First-principles data

When IrMoO5 (Amm2) (-0.8% biaxial strain in the (001) plane) is calculated with DFT (PBEsol), the energy relative to the unstrained cell is 3.259 meV/atom and the mean in-plane stress, positive in tension is -4.781 GPa. We ran DFT (PBEsol) on CoNiCu (#5) ((010) biaxial strain, ε = -4.5%) and found that its density of states within about 0.2 eV of the Fermi level is 1.134 states/eV per atom, its spin polarisation near the Fermi level is -71.92 %, its largest spin moment on one atom is 1.566 μB and its mean in-plane stress, positive in tension is -18.00 GPa. When NaCuO (#123) is calculated with MACE-MPA-0 (machine-learned potential), the bulk modulus is 56 GPa. We ran DFT (PBE) on NaLi3Se2 (#67) and found that its electron effective mass is 0.59 m_e. We ran DFT (LDA) on YSc2AlN4 (#119) and found that its calculated band gap is 0.3 eV. When CdZnSeTe (P3m1) (+1% biaxial strain in the (0001) plane, other dimensions held) is calculated with Stillinger-Weber (force field), the energy relative to the unstrained cell is 2.125 meV/atom and the mean in-plane stress, positive in tension is 1.199 GPa. We ran PET-OMat-S (machine-learned potential) on TaRuCo2 (P4/mmm) (remark: without LO-TO splitting) and found that its highest zone-center phonon is 233 cm-1. We ran DFT (PBEsol) on LaRu2Cd2B (P4/mmm) (+1.5% biaxial strain in the (001) plane) and found that its density of states within about 0.2 eV of the Fermi level is 0.618 states/eV per atom, its energy relative to the unstrained cell is 5.769 meV/atom and its mean in-plane stress, positive in tension is 3.515 GPa. When a 2D sheet of SnBiScSe4 is calculated with DFT (LDA) (remark: doubtful), the electron affinity is 5.3 eV. When B2AsSb (P3m1) (-2.4% biaxial strain in the (0001) plane, other dimensions held) is calculated with GW (G₀W₀@PBEsol), the calculated smallest direct gap is 2.145 eV. We ran DFT (PBE) on AgSr2CBr (#123) and found that its density of states within about 0.2 eV of the Fermi level is 0.305 states/eV per atom. When SrCaTi2O6 (I-42m) (-2.4% biaxial strain in the (001) plane) is calculated with DFT (r2SCAN), the lattice constant a is 5.301 Å, the lattice constant c is 7.967 Å, the density is 4.737 g/cm³, the mean distance to the nearest neighbour is 2.045 Å, the shortest distance from O to its first shell of neighbours is 1.918 Å and the longest distance from O to its first shell of neighbours is 1.992 Å. When Cu3Se2 (P-421m) is measured, the formation enthalpy is -94.6 kJ/mol (powder, 298.15 K, EMF). When Cu3Se2 (P-421m) is calculated with AM05 (remark: doubtful: it includes the strain energy of another functional's geometry), the formation energy is 0.0 eV/atom. When a 2D sheet of SiP (-1% equibiaxial in-plane strain) is calculated with HSE06@PBE, the calculated smallest direct gap is 2.679 eV. We ran DFT (r2SCAN) on Ba2TiPbO6 (#123) (pressure: 5 GPa) and found that its volume is 14 Å³/atom. We ran HSE06@PBE on Al2PAs (#6) and found that its calculated band gap is 2.0 eV. Experimentally, VB2 (P6/mmm) has a volume of 7.82 Å³/atom (diffraction). We ran SCAN on AlB2-type VB2 (P6/mmm) and found that its volume is 8 Å³/atom. We ran DFT (PBE) on MnCoNi6 (#123) (+3% uniaxial deformation along [001]) and found that its volume is 11 Å³/atom. When SnGe3S2Se2 (#6) is calculated with rev-vdW-DF2, the electron effective mass is 0.73 m_e. When Be2ZnCd3Se6 (#1) is calculated with DFT (PBEsol), the density is 5.410 g/cm³, the mean distance to the nearest neighbour is 2.344 Å, the lattice constant a is 6.947 Å, the lattice constant b is 6.951 Å, the lattice constant c is 6.990 Å and the mean distance from the Se site to its first shell of neighbours is 2.450 Å. We ran PBE+D3(BJ) on a sheet of BiSb3S6 (+0.8% biaxial strain in its plane) and found that its electron affinity is 5.2 eV. When GeVCSn (#156) is calculated with DFT (r2SCAN), the density of states within about 0.2 eV of the Fermi level is 0.475 states/eV per atom. We ran DFT (PBE) on CoNi2WO6 (#146) and found that its magnetic moment is 0.3 μB/atom. We ran DFT (r2SCAN) on HfZr3O8 (Cmmm) and found that its volume is 11 Å³/atom. When defect chalcopyrite ZnGa2S4 (-0.5% uniaxial deformation along [100]) is calculated with DFT (r2SCAN), the volume is 21 Å³/atom. We ran DFT (r2SCAN) on GaAlSb2 (Cm) and found that its lattice constant a is 14.44 Å, its lattice constant b is 4.360 Å, its lattice constant c is 12.31 Å, its density is 4.835 g/cm³, its mean distance to the nearest neighbour is 2.662 Å and its β of the conventional cell is 115.2 °. We ran DFT (PBEsol) on IrCoSi2 (#4) ((001) biaxial strain, ε = +2.4%) and found that its lattice constant a is 4.677 Å, its lattice constant b is 4.709 Å, its lattice constant c is 4.463 Å, its density is 10.38 g/cm³, its mean distance to the nearest neighbour is 2.362 Å and its shortest distance from Co to its first shell of neighbours is 2.306 Å. When WMo4As3P2 (#8) ((010) biaxial strain, ε = +2%) is calculated with SevenNet-0 (machine-learned potential), the volume is 16 Å³/atom. When Co2HfPt2 (#139) is calculated with MACE-MPA-0 (machine-learned potential), the shear modulus (Hill average) is 34.97 GPa, the Young's modulus (Hill average) is 99.12 GPa, the elastic constant C11 is 228.2 GPa, the elastic constant C12 is 214.1 GPa, the elastic constant C13 is 160.1 GPa and the elastic constant C33 is 266.1 GPa. When In2GaSeS3 (#156) (+4.5% uniaxial deformation along [11-20]) is calculated with r²SCAN+D3(BJ), the lattice constant a is 3.907 Å, the lattice constant c is 12.63 Å, the density is 4.558 g/cm³, the mean distance to the nearest neighbour is 2.462 Å, the longest distance from S to its first shell of neighbours is 2.731 Å and the mean transverse strain is -2.100 %. We ran GFN1-xTB (tight binding) on SnGe7 (#38) (-1% uniaxial deformation along [100]) and found that its density of states within about 0.2 eV of the Fermi level is 0.036 states/eV per atom, its energy relative to the unstrained cell is 0.655 meV/atom and its uniaxial stress, positive in tension is -0.806 GPa. When GaIn2BSb4 (#6) is calculated with PET-OMat-S (machine-learned potential), the shear modulus (Hill average) is 22.41 GPa and the Young's modulus (Hill average) is 57.67 GPa.